Compound	Symmetry	Case	experiment	Theory	Remark	Result
cubic FeMo	Pm-3m, cubic	-	-	r2SCAN	-	volume 13.7 Å³ per atom
monoclinic WSnSi	Cm, monoclinic	-	-	PBEsol	-	formation energy 0.07 eV per atom
orthorhombic GaVS4	Cmmm, orthorhombic	at 12 GPa	-	PBEsol	doubtful	shortest distance from Ga to its first shell of neighbours 2.272 Å
rhombohedral Co4GeSi3	R3, rhombohedral	-1.5% biaxial strain in the (0001) plane	-	GFN1-xTB (tight binding)	-	volume 11.4 Å³ per atom
rhombohedral FePt3Si4	R3, rhombohedral	-	-	PBE	-	density of states within about 0.2 eV of the Fermi level 0.440 states/eV per atom
hexagonal close-packed Re	-	+0.8% uniaxial strain along [1-100]	-	EAM (force field)	-	lowest optical phonon at the zone centre (negative if imaginary) 126.3 cm⁻¹
tetragonal RhAgCd4	I4/mmm, tetragonal	-	-	MACE-MPA-0 (machine-learned potential)	without LO-TO splitting	highest zone-center phonon frequency 184 cm⁻¹
orthorhombic AuSb4	Ccce, orthorhombic	-	-	PBE	doubtful	density of states within about 0.2 eV of the Fermi level 0.436 states/eV per atom
orthorhombic Fe6Co5Pt	Pmmm, orthorhombic	-	-	PBEsol	-	density of states within about 0.4 eV of the Fermi level 1.001 states/eV per atom; spin polarisation near the Fermi level -68.80 %; largest spin moment on one atom 2.745 μB
tetragonal CaMnF4	I4/mcm, tetragonal	+1.2% biaxial strain in the (001) plane	-	PBE	-	largest spin moment on one atom 4.145 μB; energy relative to the unstrained cell 1.580 meV/atom; mean in-plane stress, positive in tension 1.527 GPa
InF2	-	sheet	-	PBE+U	-	density of states within about 0.4 eV of the Fermi level 0.285 states/eV per atom
hexagonal PrFeNi4	P-6m2, hexagonal	-	-	PBEsol	-	density 9.033 g/cm³; mean distance to the nearest neighbour 2.472 Å; lattice constant a 4.821 Å; lattice constant c 3.942 Å; mean distance from the Pr site to its 18 nearest neighbours 3.003 Å
tetragonal GeSb2Se4	I-4m2, tetragonal	at 1.5 GPa	-	r2SCAN	-	volume 25.4 Å³ per atom
tetragonal MgCl2	P42/mnm, tetragonal	-2% biaxial strain in the (001) plane	-	MACE-MPA-0 (machine-learned potential)	-	energy relative to the unstrained cell 3.208 meV/atom; mean in-plane stress, positive in tension -1.186 GPa
WGeO4	Pnna	-	-	HSE06@PBE	-	computed band gap 2.35 eV
tetragonal Ga2CuIn	P4/mmm, tetragonal	-	-	PBEsol	-	density 7.573 g/cm³; mean distance to the nearest neighbour 2.871 Å; lattice constant a 4.060 Å; lattice constant c 4.227 Å; mean distance from the Ga site to its 12 nearest neighbours 2.911 Å
monoclinic In2GaAlSe6	Cm, monoclinic	-	-	PBEsol	-	computed band gap 0.93 eV
ThPt2Ge2	P4/nmm	+2% biaxial strain in the (001) plane, other dimensions held	-	r2SCAN	-	mean distance to the nearest neighbour 2.674 Å; shortest distance from Pt to its first shell of neighbours 2.485 Å; longest distance from Pt to its first shell of neighbours 2.583 Å
LaRhGe3	I4mm	-1.2% biaxial strain in the (110) plane	-	MACE-MPA-0 (machine-learned potential)	-	volume 20.0 Å³ per atom
CsTlCl3	Fm-3m	-3% biaxial strain in the (001) plane, other dimensions held	-	r2SCAN	-	hole mass (harmonic mean over directions) 0.538 m_e; energy relative to the unstrained cell 12.49 meV/atom; mean in-plane stress, positive in tension -1.917 GPa
tetragonal Li2Y2Mn3O10	I4/mmm, tetragonal	-	-	r2SCAN	-	net magnetic moment 0.53 μB per atom
TaSnTe4	-	sheet	-	LDA	doubtful	density of states within about 0.2 eV of the Fermi level 0.302 states/eV per atom
tetragonal MnFePt6	P4/mmm, tetragonal	-	-	PET-OMat-S (machine-learned potential)	-	formation energy -0.29 eV per atom
orthorhombic ZrTiO4	Pmma, orthorhombic	-4.5% biaxial strain in the (001) plane	-	r2SCAN	-	energy relative to the unstrained cell 46.11 meV/atom; mean in-plane stress, positive in tension -12.64 GPa
orthorhombic LaNbO4	Pmn21, orthorhombic	-	LaNbO4 (monoclinic fergusonite, C2/c): band gap = 4.35 eV (powder, UV-vis diffuse reflectance)	PBE	-	computed band gap 2.73 eV
monoclinic In4AlP4As	Cm, monoclinic	-	-	PBEsol+D3	-	volume 24.8 Å³ per atom
tetragonal TiTaNbCo9	P4mm, tetragonal	-1% biaxial strain in the (001) plane	-	PBE	-	lattice constant a 3.579 Å; lattice constant c 10.93 Å; density 10.11 g/cm³; mean distance to the nearest neighbour 2.528 Å; shortest distance from Co to its first shell of neighbours 2.525 Å; longest distance from Co to its first shell of neighbours 2.577 Å
HfRuB	P-62m	-	-	MACE-MPA-0 (machine-learned potential)	-	elastic constant C44 121.5 GPa
trigonal ZnSiN2	P3m1, trigonal	-	-	PET-OMAD-S (machine-learned potential)	-	lowest optical phonon at the zone centre (negative if imaginary) 174.0 cm⁻¹
monoclinic CdZn2Te3	Cm, monoclinic	Cm order with 50% unlike pairs	-	PET-OMat-S (machine-learned potential)	-	formation energy -0.46 eV per atom
rocksalt AgCl	Fm-3m, cubic	-	electronic permittivity = 4.04 (NaCl type), refractive index = 2.07 (chlorargyrite, at 589 nm, cubic)	PBE+D3(BJ)	-	mean electronic relative permittivity 5.122; long-wavelength refractive index (mean over directions) 2.263; birefringence (extraordinary less ordinary index) 0.000
trigonal GaAl2Sb3	P3m1, trigonal	-	-	PBE+D3(BJ)	-	shear modulus (Hill average) 30.77 GPa; Young's modulus (Hill average) 77.20 GPa; elastic constant C11 98.82 GPa; elastic constant C12 32.82 GPa; elastic constant C13 25.73 GPa